Simulation summary

We ran PBE on the (10-10) face of InScS3 (P6_3/mmc) (7.2 Å thin film) and found that its E_vac − E_CBM is 5.0 eV.
When ordered BiSbSe0.25S0.25Te2.5 (P1) is calculated with PBE (remark: doubtful: it includes the strain energy of another functional's geometry), the formation energy per atom is -0.1 eV per atom.
We ran PBEsol on ordered Hf0.5Ti0.5VO4 (Immm) and found that its average DOS within approximately ±0.4 eV of the Fermi level is 0.438 states/eV per atom, its spin polarization around the Fermi energy is 95.01 %, its maximum atom-resolved spin moment is 0.961 μ_B and its ΔE_mix vs. Cmmm TiVO4 and Cmmm HfVO4 is 5.074 meV/atom.
We ran PBE on the (001) face of TiO2 (Pnma) (4.5 Å thin film) and found that its specific surface energy is 0.7 J/m2. In experiments on TiO2 (rutile, P42/mnm), the mean surface energy is 2.2 J/m² (surface enthalpy).
When a neutral Sn-on-Pb antisite in a sheet of PbSi3C3Sn (32-atom cell, from the pure elements) is calculated with PBEsol, the defect formation energy is -0.3 eV.
We ran rev-vdW-DF2 on an atomically thin sheet of ReAg2Cl6 (R-3) (N = 2 layers) and found that its E_vac − E_CBM is 5.7 eV.
We ran LDA on the (11-20) face of NiCuAl3 (P3m1) (8.1 Å thin film) and found that its vacuum work function is 4.8 eV.
We ran PBEsol on zincblende ZnSe (remark: doubtful) and found that its average high-frequency dielectric constant is 7.458 and its long-wavelength refractive index n∞ averaged over polarisation directions is 2.731. Measurements on it find an electronic permittivity of 5.9 and a refractive index of 2.6 (cubic, single crystal, at 633 nm).
When the (110) surface of HfNbC2 (P4/mmm) (6.8 Å film) is calculated with r2SCAN, the average DOS within approximately ±0.2 eV of the Fermi level is 0.246 states/eV per atom.
When TiWGe2Si2 (C2) is calculated with MACE-MPA-0 (machine-learned potential), the K0 is 175 GPa.
When the Br_I defect in a sheet of Pd5AlI2 (substituted fraction x = 1/8) is calculated with PBEsol (remark: doubtful), the average DOS within approximately ±0.4 eV of the Fermi level is 0.445 states/eV per atom.
When the (001) face of ordered Ge0.5Si0.5O2 (P2_1/c) (4.7 Å thin film) is calculated with PBE+D3(BJ), the ionization energy is 8.0 eV.